Within DFT (PBEsol), the V_Co⁰ defect (site 2 of 3) in Co5 Ni6 Pd1 (space group Cmmm) (36-atom simulation cell) is found to have a density of states within about 0.4 eV of the Fermi energy of 1.147 states/eV per atom, a spin polarization ratio near the Fermi energy of -66.68 %, a net spin magnetic moment per cell of 37.39 μ_B and a largest local magnetic moment (spin contribution) of 1.861 μ_B.
Mo1 N3 Ta2(112̄0) surface (space group P6̄m2) (8.7 Å thick film) was studied in HSE06 hybrid DFT, where its density of states within about 0.2 eV of the Fermi energy equals 0.297 states/eV per atom.
Within HSE06 hybrid DFT, the (10-10) surface of Rb2LiCrBr6 (space group P-3m1) (6.3 Å film) is found to have a total magnetic moment per atom of 0.3 μB per atom.
The (100) surface of Mg2Y2Cu (space group Ibam) (12.7 Å film) was studied in r2SCAN meta-GGA, where its density of states within about 0.2 eV of the Fermi energy equals 0.878 states/eV per atom.
Cu3 Sr5 (space group Fmmm) was studied in HSE12s, where its density of states within about 0.4 eV of the Fermi energy equals 0.623 states/eV per atom.
Within WC, Ba2 Cu1 O4(001) surface (space group I4/mmm) (19.1 Å thick film) is found to have a vacuum work function of 3.0 eV.
Within HISS, a neutral Hf vacancy (site 3 of 3) in Hf3Zr4TiN8 (space group Cm) (48-atom cell) is found to have a density of states within about 0.4 eV of the Fermi energy of 0.238 states/eV per atom.
Within OFR2, Bi1 In2 S2 Se2 (space group Imma) is found to have a calculated band-gap energy of 0.0 eV.
O1 Pb2 Ti6(101̄0) surface (space group P3̄m1) (15.4 Å thick film) was studied in r²SCAN+rVV10, where its vacuum work function equals 4.1 eV.
Within r2SCAN meta-GGA, yttrium sesquitelluride (space group Fddd) is found to have a calculated lowest direct bandgap of 1.006 eV.
Within rev-vdW-DF2, Mn1 Se4 Sn1 (space group P1̄) is found to have a total magnetic moment per atom of 0.5 μB per atom.
Within r2SCAN meta-GGA, Sc2 Ti1 Zn3(110) surface (space group P4/mmm) (6.9 Å thick film) is found to have a vacuum work function of 4.0 eV.
Within r2SCAN meta-GGA, LiBaBiI6 (space group P312) is found to have a bulk modulus B of 17 GPa.
As3 B5 Sb2(100) surface (space group C2) (3.9 Å thick film) was studied in PET-MAD-S 1.6 (machine-learned potential), where its surface energy γ equals 1.5 J m-2.
The Sb_Se defect (site 2 of 4) in Hf1 Se1 Te1 (space group Pm) (substituted fraction x = 1/8) was studied in r²SCAN+D3(BJ), where its density of states within about 0.4 eV of the Fermi energy equals 0.197 states/eV per atom.
Within HSE06+D3, ZrSe3 (space group P21/m) is found to have an a-axis length of 5.401 Å, a lattice parameter b of 3.747 Å, a length of lattice vector c of 9.649 Å, a density ρ of 5.625 g/cm³, an average distance from each atom to its closest neighbor of 2.527 Å and a mean interatomic distance between zirconium and its 8 nearest neighbouring atoms of 2.767 Å. As measured, it has a = 5.411, b = 3.749, c = 9.44 Å (on the paper's own axes).